First-principles data

Calculations on Mg2TiPb (P4/mmm) with r2SCAN meta-GGA yield an elastic constant C13 of 34.53 GPa, an elastic constant C33 of 121.6 GPa, an elastic constant C44 of 49.81 GPa, a Poisson's ratio (Hill average) of 0.227, a longitudinal speed of sound in a polycrystal of 4.550 km/s and a transverse speed of sound in a polycrystal of 2.706 km/s. Calculations on KRbCd2Ir2Cl12 (C2) with r2SCAN meta-GGA yield a formation energy of -1.27 eV per atom. Calculations on Cu2ZrO3 (P21/m) with SevenNet-l3i5 (machine-learned potential) (remark: doubtful: it includes the strain energy of another functional's geometry) yield a formation energy of -1.70 eV per atom. Calculations on vanadium(V) sulfide (V2S5) (P21/m) (+0.5% uniaxial strain parallel to [010]) with rev-vdW-DF2 yield a density of states within about 0.4 eV of the Fermi level of 0.262 states/eV per atom, an energy relative to the unstrained cell of 0.178 meV/atom and a uniaxial stress, positive in tension of 0.589 GPa. Calculations on SnGe2SiO8 (Cmmm) (-1.6% uniaxial strain parallel to [010]) with DFT-LDA yield an electron effective mass of 0.26 electron masses. As measured, unstrained Li2O (CaF2 type, Fm-3m) has a density of 2.013 g/cm³. Calculations on dilithium oxide (Li2O) (Pnma) (-1.5% uniaxial strain parallel to [001]) with HSE06 hybrid DFT yield a lattice constant a of 5.061 Å, a lattice constant b of 3.091 Å, a lattice constant c of 5.727 Å, a density of 2.215 g/cm³, a mean distance to the nearest neighbour of 1.927 Å and a shortest distance from O to its first shell of neighbours of 1.925 Å. With DFT-LDA, we obtain for IrAg (Pm-3m) a formation energy of 0.78 eV per atom. Calculations on In6P3BiSb2 (P3m1) with GGA-PBEsol yield a reflectance at 589 nm of 39.24 %, a refractive index at 589 nm of 3.768, an extinction coefficient at 589 nm of 1.439, a refractive index at 193 nm of 0.835 and an extinction coefficient at 193 nm of 2.159. With r2SCAN+D3(BJ), we obtain for HfZrMoSe6 (R3) a reflectance at 589 nm of 41.40 %, a refractive index at 193 nm of 1.766 and an extinction coefficient at 193 nm of 1.948. Calculations on FeCo3N (Pm-3m) with GGA-PBEsol yield an elastic constant C44 of 101.8 GPa, a largest spin moment on one atom of 3.035 μB, a magnetocrystalline anisotropy (positive for an easy axis) of 0.000 meV/atom, a magnetocrystalline anisotropy per volume (positive for an easy axis) of 0.000 MJ/m³, an orbital moment of the most magnetic element of 0.078 μB and a Poisson's ratio (Hill average) of 0.293. With r2SCAN meta-GGA, we obtain for MgGa2Te4 (Ama2) an onset of strong absorption (10 per μm) of 2.108 eV, a reflectance at 589 nm of 30.89 %, a refractive index at 589 nm of 3.435, an extinction coefficient at 589 nm of 0.462, a refractive index at 193 nm of 1.612 and an extinction coefficient at 193 nm of 2.208. Calculations on V2Cr3Ru (R-3m) with PBEsol+DMFT yield a calculated band gap of 0.00 eV. Calculations on hexagonal diamond elemental silicon (-3.6% biaxial (11-20) strain at constant perpendicular cell length) with DFT-LDA yield an energy relative to the unstrained cell of 40.87 meV/atom and a mean in-plane stress, positive in tension of -9.883 GPa. Experiment gives TaCo2Al (Fm-3m) an ordered moment of 0.75 μB (for Co). Calculations on L21 TaCo2Al with PBEsol+SOC yield a density of states within about 0.2 eV of the Fermi level of 0.476 states/eV per atom, a largest spin moment on one atom of 0.962 μB and a largest orbital moment on one atom, in size of 0.054 μB. With r2SCAN meta-GGA, we obtain for InGaNAs (Pmm2) a density of states within about 0.4 eV of the Fermi level of 0.057 states/eV per atom. Calculations on Ag2PdSn (P3m1) with r2SCAN meta-GGA yield a density of states within about 0.2 eV of the Fermi level of 0.304 states/eV per atom. Calculations on MgCdZn2O4 (Pm) with MACE-MPA-0 (machine-learned potential) yield a volume of 13.4 Å³ per atom. With PET-OMAD-S (machine-learned potential), we obtain for LuBi3Mo4N12 (C2) a lowest optical phonon at the zone centre (negative if imaginary) of 45.82 cm⁻¹. With HSE06 hybrid DFT, we obtain for ilmenite-type CuVO3 (R-3) a calculated smallest direct gap of 1.463 eV. Calculations on Pd5Cu3 (P4/mmm) with GGA-PBEsol yield a volume of 13.4 Å³ per atom. Calculations on K2NaFeBr6 (Fm-3m) with PET-OMat-S (machine-learned potential) (remark: not the ground state) yield a formation energy of -1.29 eV per atom. With HSE06 hybrid DFT, we obtain for HgIrLi2 (I4/mmm) (remark: doubtful: it includes the strain energy of another functional's geometry) a formation energy of -0.13 eV per atom. Calculations on GaAl2B2Sb5 (R3m) (R3m order with 20% unlike pairs) with r2SCAN meta-GGA yield a lattice constant a of 4.105 Å, a lattice constant c of 50.94 Å, a density of 5.053 g/cm³ and a mean distance to the nearest neighbour of 2.453 Å. With SCAN, we obtain for Ni2Cu4Al9 (P-3m1) (at 20 gigapascals) a density of states within about 0.4 eV of the Fermi level of 0.199 states/eV per atom.